Computed values

HfCrN₂ in P6̄m2 was studied in DFT (LDA), where its E_f equals -1.15 eV atom⁻¹.

B2 KBr was studied in DFT (PBEsol), where its mean atomic volume equals 30.1 Å3/atom. In experiments on KBr (Fm-3m), the volume is 35.69 Å³/atom (diffraction).

Within DFT (LDA), Co₆Cu in R3̄m is found to have a calculated energy band gap of 0.00 eV.

Within PET-OMat-S (machine-learned potential), Li6NSb in P-6m2 is found to have an E_f of -0.31 eV atom⁻¹.

Within GFN1-xTB (tight binding), ordered Mo₀.₅W₀.₅S₂ in P6̄m2 ((0001) in-plane biaxial strain of +1%) (remark: doubtful: it relaxed to a cell whose proportions differ from the given one's by over 8%) is found to have a lowest q = 0 optical phonon frequency ν_opt (minus sign if imaginary) of 22.81 cm⁻¹.

Ta₃W₂Pt₅ in P4/mmm (-2.25% equibiaxial strain in (001), other strain components zero) was studied in PET-OMAD-S (machine-learned potential), where its strain energy E_s equals 34.64 meV atom⁻¹ and its avg. in-plane stress (+ = tension) equals -16.34 GPa.

Ag₄Cu₅Sn₂Sb in Cm ((001) in-plane biaxial strain of -4.5%) was studied in PET-MAD-S 1.6 (machine-learned potential), where its strain energy E_s equals 14.08 meV atom⁻¹ and its avg. in-plane stress (+ = tension) equals -3.169 GPa.

Within MACE-MPA-0 (machine-learned potential), InGa₄P₄Sb in R3m is found to have a lowest q = 0 optical phonon frequency ν_opt (minus sign if imaginary) of 39.76 cm⁻¹.

Within DFT (r2SCAN), BaSrTi₂O₆ in Fm3̄m (-1% [110] uniaxial strain) (remark: doubtful) is found to have a directionally averaged hole effective mass (harmonic mean) of 1.168 m_e.

Within PET-OMat-S (machine-learned potential), LaCeNiO₄ in I4mm ((001) in-plane biaxial strain of -1.5%) (remark: doubtful: it relaxed to a cell whose proportions differ from the given one's by over 8%) is found to have a mean atomic volume of 13.3 Å3/atom.

Within TASK, GaAlO₃ in R3m ((112̄0) in-plane biaxial strain of +0.8%) is found to have a directionally averaged hole effective mass (harmonic mean) of 0.782 m_e.

ordered GaP₀.₂As₀.₈ in R3m ((0001) in-plane biaxial strain of +1%) was studied in PET-OMat-S (machine-learned potential), where its strain energy E_s equals 2.156 meV atom⁻¹ and its avg. in-plane stress (+ = tension) equals 1.432 GPa.

B20 NiSi in P2₁3 was studied in LAK, where its DOS within ~0.2 eV of E_F equals 0.314 states/eV per atom.

Ca₃GeS in Imma (-1.5% [010] uniaxial strain) was studied in DFT (r2SCAN), where its strain energy E_s equals 0.958 meV atom⁻¹ and its uniaxial stress (+ tensile, − compressive) equals -0.732 GPa.

RuNiAl₂ in P4/mmm ((001) in-plane biaxial strain of -0.8%) was studied in LAK, where its mean atomic volume equals 12.8 Å3/atom.

WMoP₂I₂ in P6̄m2 (same cell size and shape as WMoAs₂I₂) was studied in rev-vdW-DF2, where its DOS within ~0.2 eV of E_F equals 0.945 states/eV per atom.

Within DFT (LDA), zinc-blende GaN is found to have a Voigt–Reuss–Hill shear modulus of 111.9 GPa, a modulus of elasticity (Hill average) of 283.4 GPa, an E − E_WZ of 5.55 meV atom⁻¹, a polycrystalline Poisson's ratio ν (Hill average) of 0.266 and a calculated Vickers hardness (empirical relation) of 16.90 GPa. Experiment gives it a Knoop hardness of 1830 kgf/mm² (zincblende). Experiment gives GaN (F-43m) a Young's modulus of 293 GPa (film, Berkovich nanoindentation). Experiment gives GaN (P63mc) a shear modulus of 120 GPa (isotropic average) and a Poisson's ratio of 0.183 (298 K).

CuAgTa₂O₆ in R32 was studied in PBE+U (remark: doubtful), where its directionally averaged hole effective mass (harmonic mean) equals 2.747 m_e.

Within PW91, an isolated sheet of SnS is found to have a m_e* of 0.25 m_e.

Rb₂SnO₂ in P2₁2₁2₁ was studied in DFT (r2SCAN), where its lowest q = 0 optical phonon frequency ν_opt (minus sign if imaginary) equals 31.42 cm⁻¹.

Within rigid-ion Morse (force field), Li₂Si₂O₅ in Ccc2 ((001) in-plane biaxial strain of +3%) is found to have a mean atomic volume of 12.1 Å3/atom. As measured, unstrained Li2Si2O5 (Ccc2) has a volume of 11.23 Å³/atom (293 K, diffraction).

Nb₂SiN in P4/mmm (+1.5% [110]/[001] shear strain) was studied in TPSS, where its calculated energy band gap equals 0.00 eV.

An isolated sheet of SnPtSe₄ was studied in DFT (PBEsol), where its unit-cell parameter a equals 3.756 Å, its cell length b equals 6.491 Å, its average nearest-neighbor distance ⟨d_NN⟩ equals 2.538 Å, its z_max − z_min of the atomic positions equals 2.998 Å, its shortest center-to-vertex distance in the Se coordination polyhedron equals 2.508 Å and its longest Se bond length in the first coordination shell equals 2.702 Å.

Nb₄MoN₅ in R3̄m (under 10 GPa) was studied in SevenNet-l3i5 (machine-learned potential), where its mean atomic volume equals 10.6 Å3/atom.